dysprosium gallium garnet (Dy3Ga5O12): calculated and measured properties

Lattice constant a. Calculations give 12.41 Å with DFT (PBE), 12.2 Å with r2SCAN0, 12.27 Å with hybrid DFT (HSE06), 12.17 Å with HSEsol, 12.18 Å with HSE06+D3, 12.27 Å with DFT (r2SCAN), 12.27 Å with PBE0, 12.23 Å with r2SCAN+D3, 12.53 Å with RPBE, 12.53 Å with BLYP, 12.12 Å with DFT (LDA), 12.25 Å with DFT (PBEsol), 12.24 Å with r2SCANh and 12.38 Å with B3LYP. In the lab it is 12.32 Å (garnet) and 12.311 Å (cubic garnet, 300 K, powder XRD).

Volume. Calculations give 11.74 Å³/atom with revPBE+D3, 11.72 Å³/atom with PBE+D3, 11.95 Å³/atom with DFT (PBE), 11.55 Å³/atom with PBE0, 12.29 Å³/atom with RPBE, 11.55 Å³/atom with hybrid DFT (HSE06), 11.34 Å³/atom with r2SCAN0, 11.44 Å³/atom with r2SCAN+rVV10, 11.44 Å³/atom with r2SCAN+D3, 11.26 Å³/atom with HSEsol, 12.19 Å³/atom with revPBE, 11.14 Å³/atom with DFT (LDA), 11.54 Å³/atom with DFT (r2SCAN) and 11.5 Å³/atom with DFT (PBEsol). Experiment gives 11.65 Å³/atom (300 K, diffraction).

Density. Calculations give 7.4 g/cm³ with DFT (r2SCAN) and 7.39 g/cm³ with hybrid DFT (HSE06). Measurements give 7.25 g/cm³ (garnet).

Static dielectric constant. Calculations give 13.5 with revPBE+D3, 14.4 with DFT (PBE), 12.6 with PBE0, 12.7 with hybrid DFT (HSE06), 13.6 with PBE+D3, 12.3 with r2SCAN+rVV10, 11.7 with r2SCAN0, 13.3 with DFT (PBEsol), 12.6 with DFT (r2SCAN), 12.3 with r2SCAN+D3, 12.4 with r2SCAN+D4, 12.6 with DFT (LDA), 12.1 with HSEsol and 15.3 with revPBE. In the lab it is 12.36 (two-terminal capacitance at 1 MHz) and 12.15 (ceramic, at 14.6 GHz).